Calculated properties

Formula	Space group	Case	expt.	Method	Remark	Result
Ir3Si	I4/mcm	(110)-plane biaxial strain: -3%	-	DFT-PBEsol	doubtful: the average over energy may be far from the value at the Fermi level itself, and can even change the other way	mean density of states in a window of roughly ±0.2 eV centred on E_F 0.593 states/eV per atom
TaSrH7	P21/m	external pressure of 9 GPa	-	DFT-HSE06	-	longest Ta bond length in the first coordination shell 1.987 angstrom; volumetric change -13.32 %
Ga3Co5	Cmmm	-	-	DFT-r2SCAN	-	computed energy gap 0.00 eV
TaRb3S4	I-43m	-	-	HSE03	-	computed energy gap 3.36 eV
KZnCl3	Pm-3m	-	-	SCAN+rVV10	-	computed direct gap E_g,dir 2.831 eV
Zn3Co4Mg	P4/mmm	-	-	DFT-PBEsol	doubtful: it relaxed to a cell whose proportions differ from the given one's by over 8%	heat of formation 0.08 eV atom⁻¹
CuGeF4	C2/c	external pressure of 3 GPa	-	PBEsol+DMFT	-	largest paramagnetic-state d-shell local moment at long times 0.971 μB; max. d-shell μ_inst 0.989 μB
C11H17NS3	P1	-	-	evGW@r²SCAN	-	computed direct gap E_g,dir 6.612 eV
CoRu5W2	Amm2	-	-	HSEsol+SOC	-	cell volume per atom 13.2 A^3/atom
CdN6	P21/c	-	-	rev-vdW-DF2	-	directionally averaged hole effective mass (harmonic mean) 1.746 m_e
MnFe8Co3Pt4	P4mm	-	-	DFT-r2SCAN	doubtful: it includes the strain energy of another functional's geometry	heat of formation -0.15 eV atom⁻¹
Ag3O2	R-3m	-	-	DFT-r2SCAN	-	C33 64.64 GPa; C44 5.15 GPa; VRH Poisson's ratio 0.435; polycrystalline longitudinal sound velocity 2.720 km/s; transverse sound velocity v_t of the polycrystalline aggregate 0.925 km/s; Debye temperature derived from elastic moduli 122.9 K
PdSi	C2/m	-	PdSi (Pnma): volume 14.65 Å³/atom (diffraction)	DFT-PBEsol	-	cell volume per atom 14.9 A^3/atom
La4GeSi3	Pmm2	(001)-plane biaxial strain: +0.75%	-	DFT-r2SCAN	-	cell parameter a 4.055 angstrom; b 4.645 angstrom; c-axis lattice parameter 11.25 angstrom; calculated density 5.585 g/cm^3; mean nearest-neighbour distance 2.878 angstrom; smallest first-neighbour distance of lanthanum 3.174 angstrom
AlB4N5	I-4m2	(100)-plane biaxial strain: -0.5%	-	DFT-r2SCAN	-	cell volume per atom 6.7 A^3/atom
Pd2BaSb2	I4/mmm	+3.6% [100] uniaxial strain	-	MS-B86bl	-	mean density of states in a window of roughly ±0.2 eV centred on E_F 0.419 states/eV per atom; strain energy 9.594 meV atom⁻¹; uniaxial stress σ (positive in tension) 3.432 GPa